When A-type yttrium(III) oxide (-2% biaxial strain parallel to (10-10)) is calculated with PBEsol, the unit-cell edge length c is 5.667 Å, the density ρ is 5.740 g cm⁻³, the average nearest-neighbor distance is 2.245 Å, the shortest O–X distance (X in the first shell) is 2.188 Å, the maximum first-shell O–neighbour separation r_max is 2.648 Å and the out-of-plane strain normal to (10-10) is 2.709 %. Experimentally, unstrained Y2O3 (cubic, Mn2O3 type, Ia-3) has a density of 5.01 g/cm³ (X-ray cell dimensions).
When sodium hydrogen fluoride (R-3m) is calculated with PBEsol, the unit-cell edge length c is 13.77 Å, the density ρ is 2.160 g cm⁻³ and the average nearest-neighbor distance is 1.435 Å. When NaHF2 (R-3m) is measured, a = 3.468, c = 13.76 Å (298 K, X-ray powder diffraction with a tungsten internal standard) and the density is 2.14 g/cm³.
We ran PBE on hexagonal tungstic oxide (P6/mmm) (uniaxially strained by +0.5% along [11-20]) and found that its unit-cell edge length c is 3.833 Å, its density ρ is 6.229 g cm⁻³, its average nearest-neighbor distance is 1.920 Å, its shortest W–X distance (X in the first shell) is 1.917 Å, its maximum first-shell W–neighbour separation r_max is 1.928 Å and its mean strain normal to the load axis is -0.068 %. Experiment gives unstrained WO3 (P21/c) a density of 7.16 g/cm³ (specific gravity). Experiment gives unstrained WO3 (P6/mmm) a = 7.298, c = 3.899 Å (powder, diffraction).
We ran PBEsol on Ba3ZrTi2O9 (P4mm) (+3% uniaxial strain along [100]) and found that its unit-cell edge length c is 12.06 Å, its density ρ is 6.052 g cm⁻³, its average nearest-neighbor distance is 2.157 Å, its shortest O–X distance (X in the first shell) is 1.889 Å, its maximum first-shell O–neighbour separation r_max is 2.093 Å and its mean strain normal to the load axis is -0.774 %.
When ordered Ga0.25Al0.75N (R-3m) (+1.5% biaxial strain parallel to (11-20)) is calculated with PBE, the unit-cell edge length c is 29.01 Å, the density ρ is 4.777 g cm⁻³, the average nearest-neighbor distance is 2.062 Å, the shortest Al–X distance (X in the first shell) is 2.049 Å, the maximum first-shell Al–neighbour separation r_max is 2.086 Å and the out-of-plane strain normal to (11-20) is -0.426 %.
When Ti3Zr2Ba2O12 (R-3) (uniaxially strained by +4.5% along [11-20]) is calculated with PBEsol, the unit-cell edge length c is 28.05 Å, the density ρ is 5.419 g cm⁻³, the average nearest-neighbor distance is 1.998 Å, the shortest O–X distance (X in the first shell) is 1.849 Å, the maximum first-shell O–neighbour separation r_max is 2.297 Å and the mean strain normal to the load axis is -1.323 %.
When NbTiSr2O6 (P4/mmm) (uniaxially strained by +1% along [100]) is calculated with PBE, the unit-cell edge length c is 7.989 Å, the density ρ is 5.292 g cm⁻³, the average nearest-neighbor distance is 2.149 Å, the shortest Sr–X distance (X in the first shell) is 2.740 Å, the maximum first-shell Sr–neighbour separation r_max is 2.931 Å and the mean strain normal to the load axis is -0.214 %.
We ran PBEsol on YSc2In2N5 (R3m) (+0.75% uniaxial strain along [11-20]) and found that its unit-cell edge length c is 39.36 Å, its density ρ is 6.409 g cm⁻³, its average nearest-neighbor distance is 2.282 Å, its shortest Sc–X distance (X in the first shell) is 2.245 Å, its maximum first-shell Sc–neighbour separation r_max is 2.312 Å and its mean strain normal to the load axis is -0.178 %.
When ordered In0.8Al0.2P (R3m) (-1.2% biaxial strain parallel to (10-10)) is calculated with PBE, the unit-cell edge length c is 50.23 Å, the density ρ is 4.283 g cm⁻³, the average nearest-neighbor distance is 2.499 Å, the shortest P–X distance (X in the first shell) is 2.358 Å, the maximum first-shell P–neighbour separation r_max is 2.572 Å and the out-of-plane strain normal to (10-10) is 0.875 %.
When AlCoLa2O6 (P4/mmm) (-1% biaxial strain parallel to (100)) is calculated with PBE, the unit-cell edge length c is 3.785 Å, the density ρ is 6.952 g cm⁻³, the average nearest-neighbor distance is 2.050 Å, the shortest Al–X distance (X in the first shell) is 1.892 Å, the maximum first-shell Al–neighbour separation r_max is 1.897 Å and the out-of-plane strain normal to (100) is 0.651 %.
When Ga2NSb (P3m1) is calculated with PBE (remark: doubtful), the unit-cell edge length c is 34.40 Å.
When Ru2PbSrO6 (I-42m) (+1.6% biaxial strain parallel to (100)) is calculated with PBE, the unit-cell edge length c is 8.201 Å, the density ρ is 7.735 g cm⁻³, the average nearest-neighbor distance is 2.132 Å, the shortest Sr–X distance (X in the first shell) is 2.595 Å, the maximum first-shell Sr–neighbour separation r_max is 2.830 Å and the out-of-plane strain normal to (100) is -1.558 %.